| crystal | symmetry | system | functional | result | experiment |
|---|---|---|---|---|---|
| D022-TiGa<sub>3</sub> | - | - | optB88-vdW | V/N 16.2 A^3/atom | volume 15.67 Å³/atom (diffraction) |
| 2H-SiC | - | -2.25% biaxial strain in the (10-10) plane, other dimensions held | PBE+D3(BJ) | E(ε) − E(0) 20.07 meV atom⁻¹; average in-plane stress (tensile positive) -14.35 GPa | - |
| NaO<sub>3</sub>Br | R3m, rhombohedral | - | GGA-PBEsol | static dielectric constant κ 8.4 | NaO3Br (P213): static permittivity 5.7 (298 K, at 1 kHz, constant stress) |
| In<sub>2</sub>GaP<sub>2</sub>As | I-4m2, tetragonal | - | GGA-PBEsol | E<sub>f</sub> -0.23 eV/atom | - |
| antifluorite Na<sub>2</sub>O | - | at 5 GPa | GGA-PBEsol | a 5.385 Å; ρ<sub>calc</sub> 2.637 g/cm³; mean nearest-neighbour distance 2.332 Å; shortest bond length from Na to its first coordination sphere 2.332 Å; longest center-to-vertex distance in the Na coordination polyhedron 2.332 Å; ΔV/V<sub>0</sub> -8.168 % | Na2O (Fm-3m) at ambient pressure: density 2.36 g/cm³; Na2O (cF12, Fm-3m) at ambient pressure: a = 5.56 Å |
| LiNbO2 | P63/mmc | -0.75% biaxial strain in the (0001) plane | GGA-PBEsol | ε<sub>zz</sub> (z normal to the (0001) plane) 0.275 % | - |
| InAlN<sub>2</sub> | P3m1, trigonal | -1.2% biaxial strain in the (10-10) plane | CHGNet 0.3.0 (machine-learned potential) | E(ε) − E(0) 3.184 meV atom⁻¹; average in-plane stress (tensile positive) -3.017 GPa | - |
| MgCuP | P6<sub>3</sub>/mmc, hexagonal | - | GGA-PBEsol | C33 100.1 GPa; C44 16.66 GPa; Poisson's ratio (Hill) 0.346; longitudinal wave velocity of the polycrystalline aggregate 5.541 km s⁻¹; transverse acoustic velocity v<sub>T</sub> in polycrystalline form 2.686 km s⁻¹; elastic-constant Debye temperature T<sub>D</sub> 361.9 K | - |
| Mg<sub>3</sub>CdTe<sub>4</sub> | P-43m, cubic | - | GGA-PBEsol | hole conductivity effective mass (directional harmonic mean) 0.340 m_e; Voigt–Reuss–Hill shear modulus 12.05 GPa; modulus of elasticity (Hill average) 32.65 GPa; maximum phonon frequency at Γ (simulation cell) 267.3 cm⁻¹; enthalpy of mixing ΔH<sub>mix</sub> from the F-43m end members CdTe and MgTe 1.876 meV atom⁻¹; Poisson's ratio (Hill) 0.355 | - |
| Pb<sub>2</sub>SnSTe<sub>2</sub> | P-3m1, trigonal | - | GGA-PBEsol | Voigt–Reuss–Hill shear modulus 29.46 GPa; modulus of elasticity (Hill average) 73.93 GPa; C11 88.15 GPa; C12 24.96 GPa; C13 38.83 GPa; C33 70.83 GPa | - |
| InAl<sub>2</sub>P<sub>2</sub>As | I-4m2, tetragonal | - | PET-OMAD-S (machine-learned potential) | compression modulus 71 GPa | - |
| B<sub>3</sub>As<sub>2</sub>Sb | P3m1, trigonal | - | HSE | calculated smallest direct gap 2.372 eV | - |